Calculated properties

compound & symmetry & system & method & remark & result & experimental value \\
\hline
tetragonal Ti₂Mn₂VFeAl₂ & P4̄m2, No. 115 & - & PBEsol+SOC & doubtful & electronic density of states near the Fermi level (within about 0.2 eV) 1.148 states/eV per atom; maximum site-projected spin moment 2.476 Bohr magnetons; maximum absolute m_orb over all atomic sites 0.059 Bohr magnetons & - \\
tetragonal Nb₅Au₃ & P4/mmm, No. 123 & - & MS1 & - & electronic density of states near the Fermi level (within about 0.2 eV) 0.689 states/eV per atom & - \\
trigonal InAl₂ & P3̄m1, No. 164 & -1% equibiaxial strain in (0001) & vdW-DF-cx & - & electronic density of states near the Fermi level (within about 0.2 eV) 0.417 states/eV per atom; avg. Fermi velocity vF 12.92 10⁵ m/s & - \\
rhombohedral TaNb₂W₄Ru & R3̄m, No. 166 & - & PBEsol & - & electronic density of states near the Fermi level (within about 0.2 eV) 0.602 states/eV per atom; modulus of rigidity (Hill average) 116.1 GPa; isotropic Young's modulus in the Voigt–Reuss–Hill (VRH) scheme 304.6 GPa; C11 416.6 GPa; C12 189.6 GPa; C13 196.9 GPa & - \\
Si2C3 & Imma & +2.4% biaxial strain in the (010) plane, other dimensions held & rVV10 & doubtful: the k-mesh, or the interpolation on it, may be too coarse & electronic density of states near the Fermi level (within about 0.2 eV) 0.240 states/eV per atom & - \\
CoNi & R-3m & - & PBEsol+SOC & - & electronic density of states near the Fermi level (within about 0.2 eV) 1.119 states/eV per atom; maximum site-projected spin moment 1.625 Bohr magnetons; maximum absolute m_orb over all atomic sites 0.068 Bohr magnetons & CoNi (Fm-3m): ordered moment 1.8 μB (for Co, neutron diffraction) \\
monoclinic RhLiZnGa & Pm, No. 6 & uniaxially strained by +2.25% along [001], zero transverse strain & PBEsol & - & electronic density of states near the Fermi level (within about 0.2 eV) 0.288 states/eV per atom; strain energy per atom 3.199 meV/atom; axial stress under uniaxial loading (tensile positive) 3.559 GPa & - \\
rhombohedral manganese ditelluride (MnTe₂) & R3̄m, No. 166 & -1.6% equibiaxial strain in (0001) & rMS-RPBEl & - & electronic density of states near the Fermi level (within about 0.2 eV) 0.460 states/eV per atom; spin polarization near the Fermi level 52.86 %; maximum site-projected spin moment 3.322 Bohr magnetons & unstrained MnTe2 (cubic, Pa-3): ordered moment 5 μB (for Mn, 4.2 K) \\
cubic RbKNaAuF₆ & F4̄3m, No. 216 & - & PBEsol+SOC & - & electronic density of states near the Fermi level (within about 0.2 eV) 0.914 states/eV per atom & - \\
orthorhombic Sr₂Fe₃O₅ & Immm, No. 71 & - & BEEF-vdW & - & electronic density of states near the Fermi level (within about 0.2 eV) 0.381 states/eV per atom; spin polarization near the Fermi level -75.72 %; maximum site-projected spin moment 3.440 Bohr magnetons & - \\
Pt3SeS3Te2 & P3m1 & - & LDA & - & electronic density of states near the Fermi level (within about 0.2 eV) 0.310 states/eV per atom & - \\
orthorhombic Li₇Cu & Fmmm, No. 69 & - & HSE06 & - & electronic density of states near the Fermi level (within about 0.2 eV) 0.373 states/eV per atom & - \\
monoclinic InGeSb & Cm, No. 8 & - & HSE06 & - & electronic density of states near the Fermi level (within about 0.2 eV) 0.332 states/eV per atom & - \\
monoclinic Fe₂Co₂Ni₅ & C2/m, No. 12 & - & BEEF-vdW & - & electronic density of states near the Fermi level (within about 0.2 eV) 0.975 states/eV per atom; spin polarization near the Fermi level -69.58 %; maximum site-projected spin moment 2.654 Bohr magnetons & - \\
tetragonal HfTiPd₂Ge₄ & P4mm, No. 99 & - & PBEsol & - & electronic density of states near the Fermi level (within about 0.2 eV) 0.569 states/eV per atom; modulus of rigidity (Hill average) 69.40 GPa; isotropic Young's modulus in the Voigt–Reuss–Hill (VRH) scheme 177.8 GPa; C11 208.2 GPa; C12 118.1 GPa; C13 90.63 GPa & - \\
tetragonal MnPdGa₂ & P4/mmm, No. 123 & - & PBEsol+SOC & not the ground state & electronic density of states near the Fermi level (within about 0.2 eV) 0.445 states/eV per atom; maximum site-projected spin moment 2.206 Bohr magnetons; maximum absolute m_orb over all atomic sites 0.019 Bohr magnetons & - \\
orthorhombic V₂Cr₂Al₅ & Immm, No. 71 & -1% equibiaxial strain in (001) & PBEsol & - & electronic density of states near the Fermi level (within about 0.2 eV) 0.750 states/eV per atom; spin polarization near the Fermi level -1.60 %; maximum site-projected spin moment 1.054 Bohr magnetons; strain energy per atom 2.597 meV/atom; average in-plane normal stress (+ tensile, − compressive) -2.905 GPa & - \\
tetragonal Cu₅Zn₂Ga & I4/mmm, No. 139 & - & v2-sregTM & - & electronic density of states near the Fermi level (within about 0.2 eV) 0.283 states/eV per atom & - \\
rhombohedral CaCu₂Ga & R3̄m, No. 166 & fixed CaCu₂Al cell & HSE06 & - & electronic density of states near the Fermi level (within about 0.2 eV) 0.338 states/eV per atom; avg. Fermi velocity vF 8.780 10⁵ m/s; modulus of rigidity (Hill average) 30.32 GPa; isotropic Young's modulus in the Voigt–Reuss–Hill (VRH) scheme 76.33 GPa; C11 143.2 GPa; C12 45.57 GPa & - \\
monoclinic Ni₃Sn₄ & C2/m, No. 12 & -3.6% [100] uniaxial strain & SG4 & doubtful: the average over energy may be far from the value at the Fermi level itself, and can even change the other way & electronic density of states near the Fermi level (within about 0.2 eV) 0.412 states/eV per atom & - \\
tetragonal IrPtNi₃Al₅ & P4mm, No. 99 & +2.4% equibiaxial strain in (001) & PBEsol & - & electronic density of states near the Fermi level (within about 0.2 eV) 0.361 states/eV per atom; strain energy per atom 7.781 meV/atom; average in-plane normal stress (+ tensile, − compressive) 3.933 GPa & - \\
cubic TiTaMoCo & F4̄3m, No. 216 & - & LDA & - & electronic density of states near the Fermi level (within about 0.2 eV) 0.594 states/eV per atom; avg. Fermi velocity vF 3.335 10⁵ m/s & - \\
tetragonal CuNi₂Sn & P4/mmm, No. 123 & - & LDA & - & electronic density of states near the Fermi level (within about 0.2 eV) 0.551 states/eV per atom; avg. Fermi velocity vF 4.689 10⁵ m/s & - \\
tetragonal YbMn₂Ge₂ & I4/mmm, No. 139 & +0.8% equibiaxial strain in (001) & r2SCAN & not the ground state; 4f moments left out & electronic density of states near the Fermi level (within about 0.2 eV) 0.386 states/eV per atom; spin polarization near the Fermi level 2.65 %; maximum site-projected spin moment 3.853 Bohr magnetons; strain energy per atom 0.770 meV/atom; average in-plane normal stress (+ tensile, − compressive) 0.988 GPa & unstrained YbMn2Ge2 (I4/mmm): ordered moment 3.03 μB (powder, for Mn, 10 K, neutron diffraction) \\
monoclinic In₃CdBi & P2₁/m, No. 11 & - & HSE06 & doubtful & electronic density of states near the Fermi level (within about 0.2 eV) 0.398 states/eV per atom & - \\
Ti2Ru6C & Fm-3m & - & mBEEF & - & electronic density of states near the Fermi level (within about 0.2 eV) 0.814 states/eV per atom & - \\
trigonal CaYZn₂Ga₂ & P3̄m1, No. 164 & +1% equibiaxial strain in (0001) & PBEsol & - & electronic density of states near the Fermi level (within about 0.2 eV) 0.396 states/eV per atom; strain energy per atom 1.531 meV/atom; average in-plane normal stress (+ tensile, − compressive) 1.445 GPa & - \\
B2 VRu & Pm3̄m, No. 221 & - & r2SCAN & - & electronic density of states near the Fermi level (within about 0.2 eV) 1.558 states/eV per atom; avg. Fermi velocity vF 3.195 10⁵ m/s; modulus of rigidity (Hill average) 87.64 GPa; isotropic Young's modulus in the Voigt–Reuss–Hill (VRH) scheme 237.4 GPa; C11 362.3 GPa; C12 226.3 GPa & - \\
Ca2Ag & I4/mcm & - & SCAN & - & electronic density of states near the Fermi level (within about 0.2 eV) 0.707 states/eV per atom & - \\
orthorhombic Ba₄Zn₃Al & Pmm2, No. 25 & - & PBEsol & - & electronic density of states near the Fermi level (within about 0.2 eV) 0.782 states/eV per atom & - \\
RhFe7 & Fm-3m & - & r2SCAN & - & electronic density of states near the Fermi level (within about 0.2 eV) 0.800 states/eV per atom; spin polarization near the Fermi level -63.21 %; maximum site-projected spin moment 3.016 Bohr magnetons & - \\
double perovskite barium ferromolybdate & Fm3̄m, No. 225 & - & mBEEF & - & electronic density of states near the Fermi level (within about 0.2 eV) 0.197 states/eV per atom; spin polarization near the Fermi level -100 %; maximum site-projected spin moment 3.886 Bohr magnetons & ordered moment 4.1 μB (for Fe, give or take 0.1, at 10 K, by neutron diffraction, on a powder) \\